Simulation summary

[r2SCAN] O3-type sodium thiochromite, (11-20) slab, 3.5-Å-thick slab: ⟨d_NN⟩ = 2.397 angstrom, extent of the slab's atomic coordinates along the surface normal = 1.978 angstrom, shortest nearest-neighbor distance = 2.272 angstrom
[HSE06] Al5As4Sb (No. 119), (1 0 0) slab, 6.1-Å-thick slab: electron affinity (EA) = 4.9 eV
[PBE+D3(BJ)] barium zirconium telluride BaZrTe6 (No. 38), neutral tellurium self-interstitial (Te_i), 32-site supercell, all Δμ = 0 relative to the elemental phases: E_form = 1.2 eV
[PBE+D3(BJ)] PtAsBr (No. 156), free-standing 2D crystal, 1L: calculated electronic band gap = 1.6 eV
[HSE06+D3(BJ)] zirconium titanate (No. 31), (1 0 0) slab, 3.9-Å-thick slab: calculated lowest direct band-gap energy E_dir = 5.946 eV; vs expt.: bulk ZrTiO4 (alloy, Pbcn): band gap 3.65 eV (diffuse reflectance at room temperature)
[r2SCAN+SOC] MgTe, (001) film, about 12 Å thick, with Se for the outermost Te: calculated electronic band gap = 1.4 eV
[PBEsol] CoAl, (110) film, about 10 Å thick, with Pt for the outermost Al: work function = 5.4 eV
[PBE] chalcopyrite zinc silicon diphosphide: calculated lowest direct band-gap energy E_dir = 1.361 eV; vs expt.: smallest direct gap 2.98 eV (chalcopyrite, A transition, pseudodirect material)
[MACE-MPA-0 (machine-learned potential)] In6AlGaP8 (Pm): Hill-averaged shear modulus G_H = 30.80 GPa, polycrystalline Young's modulus (Hill) = 80.76 GPa, highest Γ-point phonon frequency of the simulation cell = 397.8 cm^-1, mixing enthalpy with respect to R3m In3AlP4 and R3m In3GaP4 = 0.651 meV atom⁻¹, Voigt-Reuss-Hill Poisson ratio ν_VRH = 0.311, H_V (empirical estimate) = 4.651 GPa
[PBEsol] La2O2Se (P-3m1), (11-20) surface, 6.1 Å film: electron affinity (EA) = 2.0 eV
[PBE+D3(BJ)] Ga2SeS (No. 160), free-standing 2D crystal, 1L: electron effective mass = 0.20 m0
[PBEsol] lithium silver germanide Li2AgGe (No. 225), (1 1 0) slab, 4.4-Å-thick slab: work function = 3.3 eV
[PW91] Ge3SSeTe (No. 8), (0 1 0) slab, 8.0-Å-thick slab: electron affinity (EA) = 4.2 eV
[PBEsol] CoGe (Pm-3m), (110) surface, 10.2 Å film: ⟨d_NN⟩ = 2.424 angstrom, extent of the slab's atomic coordinates along the surface normal = 8.431 angstrom, shortest nearest-neighbor distance = 2.342 angstrom
[LDA] indium gallium magnesium oxide InGaMgO4 (No. 160): formation energy = -2.3 eV per atom
[LDA] SnGe2SeTe2 (P3m1): volume = 25 Å^3/atom